Calculated properties

PBE0 run on rock-salt EuS finished: elastic constant C33 = 122 GPa, elastic constant C44 = 28.3 GPa, elastic constant C66 = 28.3 GPa; vs observed: C44 27 GPa (ultrasonic velocity)
DFT (r2SCAN) run on Fe7C3 [Pnma] finished: formation energy = 0.19 eV per atom
DFT (r2SCAN) run on anti-NiAs-type CrH finished: spin moment of Cr = 2.35 μB
DFT (r2SCAN) run on L12 FePd3 [Pm-3m] finished: cohesive energy = 4.40 eV per atom
r²SCAN+D4 run on orthorhombic SmAlO3 finished: formation energy = -3.67 eV per atom; vs observed: formation enthalpy -1790 kJ/mol (perovskite, 298 K)
optB88-vdW run on ZnTe finished: calculated least direct gap = 0.98 eV; vs observed: band gap 2.26 eV (298 K)
optB88-vdW run on Zr3Al [Pm-3m] finished: magnetic moment = 0.00 μB per atom
DFT (r2SCAN) run on perovskite NdScO3 finished: lattice constant a = 5.800 Å, lattice constant b = 8.020 Å, lattice constant c = 5.579 Å; vs observed: a = 5.777, b = 8.007, c = 5.581 Å (diffraction, on the paper's own axes)
BLYP run on rock-salt EuTe [Fm-3m] (remark: without LO-TO splitting) finished: highest zone-center phonon = 92 cm⁻¹; vs observed: EuTe (Fm-3m): highest zone-centre phonon 109.5 cm⁻¹ (film, 5 K, far-infrared transmission)
r²SCAN+rVV10, Reuss's bound, as under hydrostatic pressure run on beta-GaS finished: bulk modulus = 29 GPa; vs observed: bulk modulus 37 GPa
MS2 run on NiAs-type PtSn finished: volume = 20.3 Å³ per atom; vs observed: volume 19.91 Å³/atom (diffraction)
AM05 run on CoSn-type RhPb finished: lattice constant a = 5.654 Å, lattice constant c = 4.451 Å; vs observed: a = 5.678, c = 4.428 Å (diffraction)
revPBE run on Fe4O5 [Cmcm] finished: isotropic shear modulus = 52.2 GPa, isotropic Young's modulus = 142 GPa, isotropic Poisson's ratio = 0.356, elastic constant C11 = 279 GPa, elastic constant C12 = 121 GPa, elastic constant C13 = 108 GPa
BLYP run on Tl2O3 [Ia-3] finished: volume = 16.3 Å³ per atom; vs observed: volume 14.62 Å³/atom (diffraction)
hybrid DFT (HSE06) run on B3 AlP finished: isotropic shear modulus = 51.1 GPa, isotropic Young's modulus = 129 GPa, isotropic Poisson's ratio = 0.261, elastic constant C11 = 137 GPa, elastic constant C12 = 66.7 GPa, elastic constant C13 = 66.7 GPa
hybrid DFT (HSE06) run on Bi2Mo3O12 [P21/c] finished: formation energy = -1.73 eV per atom
r²SCAN-L run on BaHgS2 [Pmc21] finished: calculated band gap = 1.32 eV
PBE0 run on otavite (CdCO3) finished: bulk modulus = 101 GPa; vs observed: bulk modulus 97 GPa
DFT (LDA) run on antiperovskite Fe4N finished: spin moment of Fe = 2.80 μB; vs observed: ordered moment 2 μB (perovskite type, for Fe, Fe(f) site)
revPBE run on scheelite-type BaMoO4 [I41/a] finished: formation energy = -2.47 eV per atom; vs observed: formation enthalpy -1548 kJ/mol, or -2.674 eV/atom
PBE0 run on orthorhombic EuF3 finished: formation energy = -3.89 eV per atom; vs observed: formation enthalpy -1584.1 kJ/mol (orthorhombic, 298.15 K)
rVV10 run on LuNiC2 [Amm2] finished: volume = 11.8 Å³ per atom
RPBE run on pyrite-type SiAs2 [Pa-3] finished: calculated band gap = 0.00 eV
rVV10 run on RbFeMo2O8 [P-3m1] finished: volume = 17.6 Å³ per atom
BEEF-vdW run on ReB4 [P63/mmc] finished: bulk modulus = 307 GPa
DFT (r2SCAN) run on KCu3S2 [C2/m] finished: calculated least direct gap = 0.86 eV; vs observed: band gap 1.46 eV (powder, UV-vis absorption)
DFT (r2SCAN) run on NaClO3 [P213] finished: formation energy = -0.73 eV per atom; vs observed: formation enthalpy -365.8 kJ/mol, or -0.7583 eV/atom (cubic)
HSE06+D3 run on Bi2MoO6 [P21/c] (remark: D3 may have made this false) finished: formation energy = -1.58 eV per atom
DFT (LDA) run on hcp Ho [P63/mmc] finished: volume = 27.9 Å³ per atom; vs observed: volume 31.12 Å³/atom (diffraction)
DFT (r2SCAN) run on hcp Cd finished: cohesive energy = 1.07 eV per atom; vs observed: cohesive energy 111.8 kJ/mol (heat of sublimation)
optB88-vdW run on cubic BaZrO3 finished: lattice constant a = 4.216 Å; vs observed: a = 4.193 Å (cubic perovskite)
hybrid DFT (HSE06) run on ZnSe, r²SCAN-relaxed geometry finished: calculated least direct gap = 2.42 eV; vs observed: band gap 2.7 eV (bulk)